First-principles data

Sc3PdCu8 (R-3m) by DFT (r2SCAN) → volume per atom 14.5 A^3/atom
B2 Ge1 Ni5 O10 (No. 26) by r2SCAN+U → volume per atom 9.3 A^3/atom
Ag1 In3 Na2 (No. 25) by r2SCAN+rVV10 → volume per atom 23.7 A^3/atom
V3Mo2O12 (Pbcn) by DFT (r2SCAN) → volume per atom 15.8 A^3/atom
β-HfMo$_{2}$O$_{8}$ (No. 15) by DFT (r2SCAN) → volume per atom 12.9 A^3/atom
Co5 U1 (No. 166), spin-paired calculation by DFT (r2SCAN) → volume per atom 12.2 A^3/atom; vs measured: Co5 U1 (R-3m): volume = 13.32 Å³/atom (diffraction)
B3 AlAs by DFT (LDA) → volume per atom 22.3 A^3/atom; vs measured: volume = 22.67 Å³/atom (diffraction)
Cs1 Na1 O3 Ti1 (No. 63) by DFT (r2SCAN) → volume per atom 15.7 A^3/atom
ZrMnGe (P-62m) by DFT-PBEsol → volume per atom 16.0 A^3/atom
Zn8ScO5(BO3)2(OH)3 (C2), no spin by r2SCANh → volume per atom 12.4 A^3/atom
Cr1 O7 P2 (No. 4) by r2SCAN+rVV10 → volume per atom 12.1 A^3/atom
Be1 Mg1 O2 (No. 122) by DFT (r2SCAN) → volume per atom 9.0 A^3/atom